First-principles data

At the WC level, Rb2SnSe2O8 in R-3m shows a cell volume per atom of 16.1 Å^3/atom.

According to HSE06, Pt2Mg in Pnma has a cell volume per atom of 15.3 Å^3/atom.

At the HSE06 level, RhV in P4/mmm (ε_[100] = +1%, uniaxial) shows a cell volume per atom of 13.2 Å^3/atom. Experimentally, unstrained RhV (P4/mmm) has a volume of 13.58 Å³/atom (diffraction).

According to PET-MAD-S 1.6 (machine-learned potential), Pb11Sn2Si in R3m has a cell volume per atom of 38.8 Å^3/atom.

At the MACE-MPA-0 (machine-learned potential) level, MnTlF3 in Pm-3m (ε_[001] = +2%, uniaxial) shows a cell volume per atom of 16.3 Å^3/atom.

According to r2SCAN, InAg2CuBa in I4mm (ε_[001] = -1.5%, uniaxial) has a cell volume per atom of 24.3 Å^3/atom.

According to PBEsol, TaKO2 in P63/mmc has a cell volume per atom of 12.3 Å^3/atom.

According to PBEsol, Ga2Rh2La in P4/nmm has a cell volume per atom of 18.4 Å^3/atom.

At the MACE-MPA-0 (machine-learned potential) level, Ni2W in Cmcm ((001) biaxial strain, ε = -2%) shows a cell volume per atom of 12.2 Å^3/atom.

According to r2SCAN+rVV10, mitrofanovite Pt3Te4 in R-3m has a cell volume per atom of 23.7 Å^3/atom. Measurements on Pt3Te4 (R-3m) find a volume of 23.21 Å³/atom (diffraction).

At the r2SCAN level, In2O in Fd-3m shows a cell volume per atom of 59.6 Å^3/atom.

According to r2SCAN, Mg4CdZn2STe6 in Cm has a cell volume per atom of 30.7 Å^3/atom.

At the PBEsol level, AlFeOsTi in F-43m ((001) biaxial strain, ε = +3.6%) shows a cell volume per atom of 13.6 Å^3/atom.

At the PBEsol level, TaAs2BiO10 in Fmm2 (8 GPa) shows a cell volume per atom of 11.2 Å^3/atom.

According to r2SCAN+D3(BJ), Ta2Te3 in C2/m (ε_[010] = -1%, uniaxial) has a cell volume per atom of 26.2 Å^3/atom. Measurements on unstrained Ta2Te3 (C2/m) find a volume of 25.83 Å³/atom (diffraction).

According to PBEsol, Zn4CdMg2O7 in R3m (ε_[0001] = -1.5%, uniaxial) has a cell volume per atom of 12.3 Å^3/atom.

At the HSE06 level, Hf4N2O5 in I4cm shows a cell volume per atom of 11.7 Å^3/atom.

At the r2SCAN+D3(BJ) level, CGa4Cl6O in R3m (1 GPa) shows a cell volume per atom of 23.9 Å^3/atom.

At the r2SCAN level, Ga3PdAgRhY3 in P-6 (ε_[11-20] = -0.75%, uniaxial) shows a cell volume per atom of 19.8 Å^3/atom.

At the PBEsol level, MnLiAgAsTe4 in I-4 shows a cell volume per atom of 29.9 Å^3/atom.

According to GFN1-xTB (tight binding), GeSi5 in P2/c (+1% biaxial strain in the (001) plane) has a cell volume per atom of 22.6 Å^3/atom.

According to PET-OMat-S+D3(BJ) (machine-learned potential), C3H6N8O in P21/c (at 4 GPa) has a cell volume per atom of 8.3 Å^3/atom. Experimentally, C3H6N8O (P21/c) at ambient pressure has a volume of 9.62 Å³/atom (116 K, diffraction).

At the LDA level, PdPtCu2O4 in P2/m shows a cell volume per atom of 10.6 Å^3/atom.

According to r2SCAN, AlIr3B in R-3m has a cell volume per atom of 13.7 Å^3/atom.